Computed values

At the HSE06 level, ScInAlN3 (P3m1) (-3% uniaxial strain along [1-100]) shows a calculated band gap of 2.8 eV.
According to B3LYP, ordered CoGe0.25Si0.75 (R3) (under 2.5 GPa pressure) (remark: doubtful: the step to a band edge, which was taken from another method's bands, may not hold here) has a calculated band gap of 0.6 eV.
According to SCAN, InAlO3 (P6_3/mmc) (using the InGaO3 cell parameters) has a calculated band gap of 2.2 eV.
At the PBE+D3(BJ) level, Au2In (P6_3/mmc) (under 5 GPa pressure) shows a calculated band gap of 0.0 eV.
At the PBEsol+D3(BJ) level, ordered AgNaCl1.5Br0.5 (Pmm2) (+2.4% biaxial strain parallel to (001)) shows a calculated band gap of 2.0 eV.
According to HSE06@PBE, ordered Sn0.5Si0.5O2 (Cc) ([010] axis strained uniaxially by -1.2%) has a calculated band gap of 4.9 eV.
In the lab, W0.5Mo0.5S2 (alloy, P63/mmc) shows a band gap of 1.4 eV (photoluminescence at ambient conditions). At the LDA (VWN) level, ordered W0.5Mo0.5S2 (P-3m1) shows a calculated band gap of 0.7 eV.
At the GLLB-SC level, HfSnS4 (P-3m1) (under 0.5 GPa pressure) shows a calculated band gap of 1.8 eV.
According to HSE06@PBE, an ultrathin sheet of GaS has a calculated band gap of 3.3 eV.
At the HSE06 level, ordered AlSe0.75S0.25 (P3m1) shows a calculated band gap of 1.9 eV.
According to HSEsol, ZrGeO4 (I-4m2) ((110) plane strained biaxially by +4.5%, remaining dimensions unchanged) has a calculated band gap of 4.1 eV.
Experimentally, InP (F-43m) has a band gap of 1.35 eV (sphalerite, at Γ). According to HSE06, InP has a calculated band gap of 1.2 eV.
At the GW (G0W0 from LDA) level, MgS2 (R-3m) (relaxed from C2/m) shows a calculated band gap of 2.2 eV.
According to PBE+U, FeF2 (P4_2/mnm) has a calculated band gap of 3.0 eV.
At the r2SCAN level, Ba4ScSbTa2O12 (P4/mmm) ([110] axis strained uniaxially by -2%) shows a calculated band gap of 0.0 eV.
At the PBE0@PBE level, K2NbSbO6 (Fm-3m) shows a calculated band gap of 4.6 eV.
According to PBEsol, MnFeAs (P-62m) (+1.5% biaxial strain parallel to (10-10)) has a calculated band gap of 0.0 eV.
At the LDA level, K2Te (P6_3/mmc) shows a calculated band gap of 1.5 eV.
According to SCAN, ordered Sn0.4Ge0.6S0.4Te0.6 (Cm) ([010] axis strained uniaxially by -2.4%) has a calculated band gap of 0.4 eV.
According to PBEsol, Ga3Al (I4/mmm) (at 8 GPa) has a calculated band gap of 0.0 eV.
At the HSE03 level, MgCdZnO3 (Cm) (under +1.5% shear between [010] and [001]) shows a calculated band gap of 2.2 eV.
According to r2SCAN, AuGa3 (Fm-3m) has a calculated band gap of 0.0 eV.
According to PBEsol, Y3ScSi6N8O6 (Cm) ([100] axis strained uniaxially by -1%) has a calculated band gap of 2.6 eV.
According to LDA, Ti3Mn3InAs (Amm2) has a calculated band gap of 0.0 eV.